We ran r²SCAN on Ag3VSe4 in Ima2 (remark: doubtful: it includes the strain energy of another functional's geometry) and found that its total-energy difference E − E(ordered P4̄3m) is 138.7 meV atom⁻¹.
We ran HSE06+D3 on CH₄N₂Se in P4̄2₁m and found that its ρ is 1.854 g/cc, its ⟨dNN⟩ is 1.159 Å, its unit-cell edge length c is 5.704 Å and its d_avg (Se site to first-shell neighbours) is 1.862 Å.
We ran GGA-PBEsol on Ta4NbMo5 in P4/mmm (+1.5% shear strain between [100] and [001]) and found that its density of electronic states g(E) within roughly 0.2 eV on either side of the Fermi level is 0.637 states/eV per atom, its energy relative to the unstrained structure is 0.692 meV atom⁻¹ and its τ is 0.983 GPa.
We ran RPA@PBEsol on Co₂Cu₄AgTi in Pmm2 (remark: doubtful: it includes the strain energy of another functional's geometry) and found that its E_form is 0.1 eV/atom.
When Mn₂Fe₅Pd₃ in P2/m is calculated with r²SCAN (remark: doubtful), the atomic volume is 14 A^3/atom.
When Ni₃CuInBi in P6̄m2 is calculated with OFR2, the density of electronic states g(E) within roughly 0.2 eV on either side of the Fermi level is 0.494 states/eV per atom.
When FeCo2Ge4 in C2/m (+2.4% biaxial strain in the (001) plane) is calculated with GGA-PBEsol, the longest Ge bond length in the first coordination shell is 2.438 Å and the perpendicular strain ε⊥ along the (001) normal is -1.805 %.
When Sc₂HfZr₂Co₂ in P1 (+1% uniaxial strain along [100]) is calculated with PET-OMat-S (machine-learned potential), the atomic volume is 20 A^3/atom.
We ran r2SCAN+D3(BJ) on VSnTaS₆ in Cm and found that its density of electronic states g(E) within roughly 0.2 eV on either side of the Fermi level is 0.151 states/eV per atom, its spin polarization ratio near the Fermi energy is 94.31 % and its largest local magnetic moment (spin contribution) is 1.669 μB.
We ran HSE on MoZn in I4/mmm (-2% biaxial strain in the (100) plane) and found that its atomic volume is 15 A^3/atom.
When hexagonal LiO in P6₃/mmc (-4.5% biaxial strain in the (10-10) plane, other dimensions held) is calculated with HSE, the CBM effective mass is 0.93 m0.
We ran GGA-PBEsol on Ba₃ScAl₂O₉ in P3̄m1 (on the lattice of Ba3ScFe2O9) and found that its density of electronic states g(E) within roughly 0.4 eV on either side of the Fermi level is 0.830 states/eV per atom.
We ran r²SCAN on SnZrO₃ in P4mm and found that its CBM effective mass is 0.34 m0.
When TiNi₄Al₅ in P4/mmm (+1% biaxial strain in the (001) plane) is calculated with GGA-PBEsol, the optical reflectivity at a wavelength of 589 nm is 49.12 %, the refractive index at 589 nm is 2.395, the extinction coefficient at 589 nm is 2.702, the refractive index at 193 nm is 1.615 and the extinction coefficient at 193 nm is 2.320.
When ordered Hf₀.₂₅Ti₀.₇₅O₂ in Immm (+1.6% uniaxial strain along [100]) is calculated with GFN1-xTB (tight binding), the calculated Eg^dir is 1.470 eV.
We ran PET-OMat-S (machine-learned potential) on W2Mn4GeSi in P4/mmm and found that its Voigt–Reuss–Hill shear modulus is 105.4 GPa, its Hill-averaged Young's modulus is 278.1 GPa, its elastic stiffness coefficient c11 is 396.5 GPa, its elastic stiffness coefficient c12 is 198.7 GPa, its elastic stiffness coefficient c13 is 165.0 GPa and its elastic stiffness coefficient c33 is 455.6 GPa.
We ran HSE on Cd₂SiO₄ in I4/mmm and found that its calculated band gap is 2.0 eV.
We ran HSE on La₃Pt₂O₇ in I4/mmm (on the lattice of La3Ni2O7) and found that its density of electronic states g(E) within roughly 0.4 eV on either side of the Fermi level is 0.119 states/eV per atom.
We ran r²SCAN on ordered Pt₅Al₀.₅Ga₀.₅As in I4/mmm and found that its E_form is -0.5 eV/atom.
When In₄SiO₈ in C2/m is calculated with GGA-PBEsol, the E_form is -1.8 eV/atom.
We ran HSEsol on NbMoAl₆ in P4/mmm (-4.5% uniaxial strain along [001]) and found that its calculated band gap is 0.0 eV.
When RbKNaP in P6₃mc is calculated with LDA, the E_form is -0.4 eV/atom.
When ordered Cs₂SeTe₀.₅S₁.₅ in Cc (P1 order with 62% unlike pairs) is calculated with LC-ωPBE (remark: doubtful: it includes the strain energy of another functional's geometry), the total energy with respect to the P1 configuration with 75% unlike-atom pairs is 0.049 meV atom⁻¹.
When RuCu₅Al₄ in P3m1 is calculated with r2SCAN+rVV10, the density of electronic states g(E) within roughly 0.2 eV on either side of the Fermi level is 0.391 states/eV per atom, the spin polarization ratio near the Fermi energy is 1.61 % and the largest local magnetic moment (spin contribution) is 1.035 μB.
We ran mBEEF on CrAg₃Te₄ in Ima2 and found that its net magnetic moment μ is 0.3 Bohr magnetons per atom.
When GeSe in Pm3̄m is calculated with GGA-PBEsol, the atomic volume is 20 A^3/atom. As measured, GeSe (Pnma) has a volume of 22.91 Å³/atom (diffraction).
We ran DD-r2SCANH on ordered Al₀.₆₂₅Ga₀.₃₇₅N in C222 (+1.5% uniaxial strain along [100], other dimensions held) and found that its calculated Eg^dir is 4.217 eV.
When Re₂Co₃Zn in P3̄m1 is calculated with BLYP, the net magnetic moment μ is 0.7 Bohr magnetons per atom.
We ran PET-OMat-S (machine-learned potential) on Co6Al5Ga3 in Pm (Pm order with 42% unlike pairs) and found that its E_form is -0.4 eV/atom.
We ran HSE06+D3(BJ) on TiSnPtSe₆ in R3 (on the lattice of TiSnPtS6) and found that its calculated Eg^dir is 1.072 eV.
When Y₂CoMoO₆ in R3̄ is calculated with GGA-PBEsol (remark: not the ground state; without LO-TO splitting), the ω_max(Γ) is 606 1/cm.
We ran r2SCAN+D3(BJ) on LiSc₂BiO₆ in R3 (R3 order with 25% unlike pairs) and found that its total energy with respect to the R3 configuration with 100% unlike-atom pairs is -17.13 meV atom⁻¹.